{"compound": "Cd2Mg2SSe3", "space_group": "P3m1", "method": "r²SCAN", "average volume per atom [Å^3/atom]": 27}
{"compound": "Al3BP3As", "space_group": "Pmm2", "system": "+0.75% biaxial strain in the (001) plane", "method": "mBEEF", "average volume per atom [Å^3/atom]": 19}
{"compound": "Ga3AsSb2", "space_group": "P6_3mc", "method": "PET-OMat-S (machine-learned potential)", "average volume per atom [Å^3/atom]": 28}
{"compound": "t-zirconium(IV) oxide", "method": "r2SCAN+D3(BJ)", "average volume per atom [Å^3/atom]": 11, "expt.": "volume 11.13 Å³/atom (diffraction)"}
{"compound": "Ga3AlBP5", "space_group": "R3m", "system": "uniaxial strain ∥ [11-20]: -1.5%", "method": "HSE06", "average volume per atom [Å^3/atom]": 19}
{"compound": "Sn2Ge9Si", "space_group": "P3m1", "method": "PBEsol", "average volume per atom [Å^3/atom]": 24}
{"compound": "InAlBP3", "space_group": "Cm", "system": "+2.4% uniaxial strain along [010]", "method": "WC", "average volume per atom [Å^3/atom]": 19}
{"compound": "Zr4CoCu", "space_group": "Cmmm", "method": "PBEsol", "average volume per atom [Å^3/atom]": 18}
{"compound": "strontium metagermanate", "space_group": "Pm-3m", "system": "at 10 GPa", "method": "rSCAN", "average volume per atom [Å^3/atom]": 11, "expt.": "SrGeO3 (C2/c) at ambient pressure: volume 15.91 Å³/atom (293 K, diffraction)"}
{"compound": "Ti2Ir3RhSn2", "space_group": "C222", "method": "PET-MAD-S 1.6 (machine-learned potential)", "average volume per atom [Å^3/atom]": 16}
{"compound": "Na2BaP2", "space_group": "I4/mmm", "method": "PBEsol", "average volume per atom [Å^3/atom]": 24}
{"compound": "Zn4Se3Te", "space_group": "I-42m", "method": "PBEsol", "average volume per atom [Å^3/atom]": 24}